DFT results

Task: estimate the DFT (PBEsol) result for MgNi2In4 (R-3m).
Answer: density of states within about 0.2 eV of the Fermi level 0.467 states/eV per atom, shear modulus (Hill average) 28.92 GPa, Young's modulus (Hill average) 75.98 GPa, elastic constant C11 110.6 GPa, elastic constant C12 50.60 GPa and elastic constant C13 47.04 GPa

Task: estimate the v2-sregTM result for the V4W5 (110) surface (I4/mmm) (13.0 Å film).
Answer: work function 4.9 eV

Task: estimate the SevenNet-l3i5 (machine-learned potential) result for Hf3RhCo2 (P4/mmm).
Answer: volume 16 Å³/atom

Q: What does HSE06 hybrid DFT give for a neutral Si-on-Te antisite in TaSiTe (P4/nmm) (24-atom cell)?
A: The density of states within about 0.4 eV of the Fermi level is 0.355 states/eV per atom.

Q: What does HSE06 hybrid DFT give for CuRh2Sn2 (Pmma)?
A: The density of states within about 0.4 eV of the Fermi level is 0.367 states/eV per atom.

Q: What does DFT (PBEsol) give for CsUTiTe5 (Pmma)?
A: The lattice constant a is 6.063 Å, the lattice constant b is 8.363 Å, the lattice constant c is 10.07 Å, the density is 6.875 g/cm³, the mean distance to the nearest neighbour is 3.004 Å and the mean distance from Ti to its 8 nearest neighbours is 2.842 Å.
In the lab, it shows a = 6.13, b = 8.24, c = 10.363 Å (single crystal, 113 K, single-crystal X-ray diffraction, on the paper's own axes).

Task: estimate the HSE06 hybrid DFT result for NdCoAsO (P4/nmm).
Answer: net magnetic moment 0.9 μB/atom

Q: What does HSE06 hybrid DFT give for the La3AgO6 (110) surface (P2/m) (6.4 Å film)?
A: The theoretical smallest direct gap is 2.783 eV.

Task: estimate the r2SCAN meta-GGA result for CsBaIrH6 (F-43m).
Answer: mean electron effective mass 1.11 m_e

Q: What does DFT (PBEsol) give for a Ni-on-Pd substitution in PtPdSi (Pnma) (1 in 8)?
A: The substitution energy is 0.7 eV.

Task: estimate the HSE06+D3(BJ) result for S substituting for I (site 3 of 6) in MgI2 (P3m1) (1 in 24) (remark: doubtful: it includes the strain energy of another functional's geometry).
Answer: substitution energy 2.0 eV

Task: estimate the DFT (PBEsol) result for Na2CdSnS4 (I-4).
Answer: volume 26 Å³/atom

Q: What does MS0 give for the (101) surface of Ba5CaMg4 (P4/mmm) (12.7 Å film)?
A: The work function is 2.6 eV.

Task: estimate the PET-OMAD-S (machine-learned potential) result for Zr3TeSe2 (R32).
Answer: bulk modulus 113 GPa

Q: What does DFT (PBEsol) give for Co2NiGa3 (P-3m1)?
A: The bulk modulus is 185 GPa.

Task: estimate the HSE06 hybrid DFT result for the CaZn2AlSi (100) surface (Imm2) (12.0 Å film) (remark: doubtful: it includes the strain energy of another functional's geometry).
Answer: surface energy 1.0 J/m2

Q: What does r2SCAN+D4 give for the (100) surface of K4AgCl5 (I4) (4.8 Å film)?
A: The electron affinity is 1.8 eV.

Task: estimate the r2SCAN+rVV10 result for ZrCoNiSn (F-43m) (remark: doubtful: a missing or small moment may come from starting with too little spin, or none).
Answer: density of states within about 0.4 eV of the Fermi level 0.891 states/eV per atom

Q: What does vdW-DF2 give for the Au6CuAl2 (001) surface (Fmmm) (18.6 Å film)?
A: The theoretical band gap is 0.0 eV.

Q: What does r2SCAN meta-GGA give for Fe (P6/mmm) (remark: doubtful: it relaxed to a cell whose proportions differ from the given one's by over 8%)?
A: The net magnetic moment is 2.8 μB/atom.
In experiments on Fe (phase not stated), the saturation moment per atom is 2.2 μB (300 K, bulk value).

Task: estimate the DFT (PBEsol) result for SrPb3TiVO8 (Amm2).
Answer: volume 13 Å³/atom

Q: What does HSE06 hybrid DFT give for the SrCa8Bi6 (10-11) surface (R-3) (14.8 Å film) (remark: doubtful: it includes the strain energy of another functional's geometry)?
A: The surface energy is 0.6 J/m2.

Task: estimate the HSE12 result for the (001) surface of CsC2N5 (C2/c) (9.0 Å film).
Answer: electron affinity 1.4 eV

Task: estimate the DFT-LDA result for NbVB2 (I4_1md).
Answer: density of states within about 0.4 eV of the Fermi level 0.333 states/eV per atom